Electron-phonon coupling: theory against experiment

### Mo (Im-3m)
| source | value | notes |
|---|---|---|
| DFT-r2SCAN | 0.421 | calculated |
| linear response in r²SCAN | 0.43 | calculated |
| DFT-PBEsol | 0.427 | calculated |
| lab | 0.41 | bcc |

### BaGe3 (P63/mmc)
| source | value | notes |
|---|---|---|
| linear response in PBEsol | 0.9 | calculated |
| lab | 0.71 | polycrystal, by McMillan's formula, McMillan formula |

### FeSi-type AuBe
| source | value | notes |
|---|---|---|
| DFT-PBEsol | 0.627 | calculated |
| DFT-r2SCAN | 0.716 | calculated |
| linear response in PBEsol | 0.6 | calculated |
| lab | 0.54 | cubic FeSi-type B20, by McMillan's formula, specific heat and McMillan inversion |

### CdI2-type PdTe2
| source | value | notes |
|---|---|---|
| DFT-r2SCAN | 0.56 | calculated |
| PBEsol + spin-orbit coupling | 0.52 | calculated |
| DFT-PBEsol | 0.534 | calculated |
| lab | 0.59 | polycrystal, by McMillan's formula, McMillan formula with mu* = 0.13 |
| lab | 0.572 | by McMillan's formula, McMillan equation |

### CaPd2As2 (I4/mmm)
| source | value | notes |
|---|---|---|
| DFT-r2SCAN | 0.57 | calculated |
| linear response in PBEsol | 0.57 | calculated |
| lab | 0.474 | by McMillan's formula, inverted McMillan formula from Tc and the Debye temperature |

### LaRhP (I41md)
| source | value | notes |
|---|---|---|
| linear response in PBEsol | 0.63 | calculated |
| DFT-PBEsol | 0.644 | calculated |
| DFT-r2SCAN | 0.602 | calculated |
| lab | 0.52 | - |

### SrPd2As2 (I4/mmm)
| source | value | notes |
|---|---|---|
| linear response in PBEsol | 0.65 | calculated |
| DFT-r2SCAN | 0.63 | calculated |
| lab | 0.443 | by McMillan's formula, inverted McMillan formula from Tc and the Debye temperature |

### LaIr3Ga2 (P6/mmm)
| source | value | notes |
|---|---|---|
| linear response in PBEsol | 1.54 | calculated |
| lab | 0.63 | hexagonal CeCo3B2-type, ceramic, by McMillan's formula, heat capacity and Tc |